Calculated properties

With evGW0@r²SCAN, we obtain for rhombohedral Cd6S5Te (space group R3, #146) a calculated minimum direct energy gap of 2.017 eV.
With WC, we obtain for cubic Pt3V (space group Pm-3m, #221) (remark: doubtful) an average vF of 2.495 10⁵ m/s.
With SevenNet-0 (machine-learned potential), we obtain for cubic Ir4MnSc (space group F-43m, #216) (remark: not the ground state) a cell volume per atom of 17 Å³ per atom.
With MS-B86bl, we obtain for trigonal VTa2SiC4 (space group P3m1, #156) a density of states within about 0.2 eV of the Fermi energy of 0.506 states/eV per atom.
With rVV10, we obtain for monoclinic C2H4N2Te2 (space group P21/c, #14) (remark: doubtful) an orientationally averaged effective hole mass (harmonic average) of 0.933 m_0.
With DFT (PBEsol), we obtain for NaLiZnTe2 (space group P3m1) a cell volume per atom of 26 Å³ per atom.
With PET-OMat-S (machine-learned potential), we obtain for cubic GaTlHf6N (space group F-43m, #216) a frequency of the lowest Γ-point optical mode (negative values denote imaginary frequencies) of 63.15 cm^-1.
Calculations on tetragonal AlW4Ta5 (space group P4/mmm, #123) with EAM (force field) yield a second-order elastic constant C44 of 100.3 GPa, a Poisson's ratio (Hill) of 0.319, a speed of sound (longitudinal, polycrystalline) of 4.396 km s⁻¹, a speed of sound (shear waves, polycrystal) of 2.266 km s⁻¹ and an elastic-constant Debye temperature TD of 293.4 K.
With DFT (PBEsol), we obtain for tetragonal Pt2Cr2TiTa3 (space group I4mm, #107) a density of states within about 0.2 eV of the Fermi energy of 0.740 states/eV per atom, a modulus of rigidity (Hill average) of 61.10 GPa, an E_Hill of 168.7 GPa, a second-order elastic constant C11 of 306.7 GPa, a second-order elastic constant C12 of 185.8 GPa and a second-order elastic constant C13 of 209.4 GPa.
With DFT (PBEsol), we obtain for NpCuSbO (space group P4/nmm) a magnetic moment of 0.8 μB/atom.
Experimentally, unstrained ZnSe (F-43m) has an electron mass of 0.134 m_e (conduction band edge). Calculations on wurtzite zinc monoselenide (+3% [11-20] uniaxial strain, lateral dimensions fixed) with DFT-LDA yield a CBM effective mass of 0.09 m_0.
With revTPSS, we obtain for Sr2CdPd4Sb3 (space group P-4m2) (remark: doubtful: it includes the strain energy of another functional's geometry) a formation energy per atom of -0.7 eV atom⁻¹.
Experimentally, unstrained Eu4Sb2O (I4/mmm) has a = 4.919, c = 17.124 Å. With DFT (PBEsol), we obtain for tetragonal Eu4Sb2O (space group I4/mmm, #139) (+1.6% equibiaxial strain in (001)) a length of lattice vector a of 4.842 Å, a lattice constant c of 16.34 Å, a density ρ of 7.519 g cm⁻³, a nearest-neighbor distance averaged over all atoms of 2.728 Å, a shortest O–neighbor distance in the first coordination shell of 2.421 Å and a maximum first-shell O–neighbour separation r_max of 2.421 Å.
With DD-RSH-CAM, we obtain for rhombohedral calcium hafnium oxide (space group R-3, #148) a calculated minimum direct energy gap of 8.218 eV.
With DFT (PBEsol), we obtain for titanium(IV) oxide(B) (space group C2/m, #12) (+0.5% strain applied along the [100] axis) a strain energy of 0.155 meV/atom and a longitudinal stress in uniaxial tension (+) or compression (−) of 1.010 GPa.
With SevenNet-0 (machine-learned potential), we obtain for orthorhombic SnGe2Si2 (space group Imm2, #44) (remark: without LO-TO splitting) a maximum zone-center phonon frequency (no LO-TO splitting) of 394 cm^-1.
Calculations on orthorhombic iron distannide (space group Fddd, #70) (ferromagnetic order) with OFR2 yield a magnetic moment of 0.6 μB/atom.
Calculations on Sn3SiC (space group Ima2) with DFT-LDA (remark: doubtful: it includes the strain energy of another functional's geometry) yield a formation energy per atom of 0.4 eV atom⁻¹.
With HSEsol, we obtain for trigonal Bi2Hg4LiCs (space group P3m1, #156) a calculated Eg of 0.0 eV.
Calculations on ScZnAlSn (space group Pmmm) with SevenNet-l3i5 (machine-learned potential) yield a formation energy per atom of -0.4 eV atom⁻¹.
With PBEsol+D3(BJ), we obtain for In4TeS3 (space group P21) (remark: doubtful: it includes the strain energy of another functional's geometry) a relative energy vs. Pm ordering of 3.225 meV/atom.
With HISS, we obtain for tetragonal Ni4Pd3Mn (space group I4/mmm, #139) a density of states within about 0.2 eV of the Fermi energy of 0.251 states/eV per atom, a spin polarisation near the Fermi level of -10.59 % and a largest single-site spin moment (m_max) of 4.474 Bohr magnetons.
With r2SCAN meta-GGA, we obtain for SrSc2S4 (space group I422) an orientationally averaged effective hole mass (harmonic average) of 1.172 m_0.
Calculations on rhombohedral Y8Te3 (space group R-3m, #166) (at a pressure of 4 GPa) with optB88-vdW yield a density of states within about 0.4 eV of the Fermi energy of 1.091 states/eV per atom.